- RbBrCl2 (R-3m), +2% biaxial strain in the (0001) plane: DFT-PBEsol (remark: doubtful) hole effective mass m_h* harmonically averaged over directions 1.900 m₀
- Cd3GeS3Te (Amm2): DFT-HSE06 calculated band-gap energy 1.50 eV
- Nb2ZrSe4Te2 (P-3m1): r²SCAN+D3(BJ) mass density 6.314 g/cm3, mean nearest-neighbour distance 2.672 Å, a 3.652 Å, c-axis lattice parameter 19.31 Å, mean distance between the niobium site and the 6 closest atoms 2.710 Å
- half-Heusler TiNiGe, +0.8% uniaxial strain along [111]: DFT-r2SCAN V/N 14.8 Å^3/atom
- HfMnRhGe (F-43m): DFT-PBEsol V/N 14.2 Å^3/atom
- rhombohedral boron nitride, +4.5% shear strain between [1-100] and [11-20]: r²SCAN+rVV10 m_e* 0.48 m₀
- Nb3P2 (P4/mbm): DFT-r2SCAN V/N 15.5 Å^3/atom
- M'-lutetium tantalate (P2/c): MACE-MPA-0 (machine-learned potential) (remark: doubtful: it relaxed to a cell whose proportions differ from the given one's by over 8%) V/N 12.6 Å^3/atom; vs lab value: volume = 11.92 Å³/atom (diffraction)
- KTaO2 (P63/mmc): DFT-PBEsol B_0 160 GPa
- TiAgGe2 (P4/nmm): HSE03 V/N 16.5 Å^3/atom
- MoPtGa (Cmmm), +1% uniaxial strain along [100]: DFT-r2SCAN DOS within ~0.2 eV of E_F 0.551 states/eV per atom, E_strained − E_unstrained 0.466 meV/atom, uniaxial normal stress (compression negative) 0.797 GPa
- NbMoTi4Si2C8 (Pm): DFT-PBEsol DOS within ~0.4 eV of E_F 0.373 states/eV per atom